## triclinic C₆H₁₂Se₂ (P-1)
HLE17 results
calculated Eg: 2.01 eV

## rhombohedral FeCuSbAsS₆ (R3)
PBEsol results
calculated Eg: 0.00 eV

## tetragonal PdN₂F₁₄ (I4/m), ε_biax = +4.5% in the (001) plane
HSE06+D3 results
calculated Eg: 4.71 eV

## trigonal W₃S₂Se₂Te₂ (P3m1), under biaxial strain of -3% in the (0001) plane, other dimensions fixed
LDA results
remark: doubtful: the gap is so narrow that the bands may be crossed or inverted
calculated Eg: 0.07 eV

## hexagonal Na₂PbSnO₄ (P-6m2)
LDA results
calculated Eg: 0.00 eV

## tetragonal Ga₄NPAs₂ (P-4m2)
N12-SX results
calculated Eg: 0.90 eV

## MgMoO4 (C2/c)
r2SCAN+rVV10 results
calculated Eg: 3.36 eV
experiment: MgMoO4 (C2/m): band gap = 4.97 eV (single crystal, optical absorption edge)

## Sc4AsSe4 (C2/m)
HSEsol results
calculated Eg: 0.00 eV

## tetragonal Ca₄Sn₃O₁₀ (I4/mmm)
HSE06 results
calculated Eg: 3.89 eV

## monoclinic Ga₂B₃N₅ (Cm)
rMS-RPBEl results
calculated Eg: 3.19 eV

## cubic ZrIrCo₄ (F-43m), uniaxially strained by +0.5% along [001]
HISS results
calculated Eg: 0.00 eV

## Zn2Hg2SSe2Te (Amm2), on the lattice of Zn2Cd2SSe2Te
HSE06 results
calculated Eg: 0.69 eV

## rhombohedral Cd₅SSeTe₃ (R3m), R3m ordered phase, 29% dissimilar pairs
TM results
calculated Eg: 0.36 eV

## tetragonal DyPtSb (I-4m2), under an applied pressure of 3 GPa
MGGAC results
calculated Eg: 0.00 eV

## GaCoF6 (R-3)
rMS-RPBEl results
calculated Eg: 0.00 eV

## monoclinic Sb₃AsSeS₂ (Cm), fixed Tl₃AsSeS₂ cell
LDA results
calculated Eg: 0.00 eV

## orthorhombic Li₃Sc₃Pd₂PtSi₃ (Imm2)
HSE06 results
calculated Eg: 1.06 eV

## M-Nb2O5 (I4/mmm), -2% uniaxial strain along [110]
HSE06 results
calculated Eg: 2.75 eV
experiment: unstrained Nb2O5 (phase not stated): band gap = 3.49 eV (approximate)

## Nb2MoGe2 (P4/mbm)
HSEsol results
calculated Eg: 0.00 eV

## trigonal HfZr₃STe₇ (P3m1), ε_biax = +0.8% in the (0001) plane
optB88-vdW results
calculated Eg: 0.00 eV

## CaCdNb4O12 (C2/m), -1.5% uniaxial strain along [010], other dimensions held
PBEsol results
calculated Eg: 3.21 eV

## orthorhombic K₂TlPO₄ (Imm2), ε_biax = +0.75% in the (001) plane
PBEsol results
calculated Eg: 3.74 eV

## trigonal AgScS₂ (P3m1)
B3LYP results
calculated Eg: 3.05 eV

## hexagonal Y₃RhAgPdGa₃ (P-6), uniaxially strained by +1.5% along [11-20]
rev-vdW-DF2 results
calculated Eg: 0.00 eV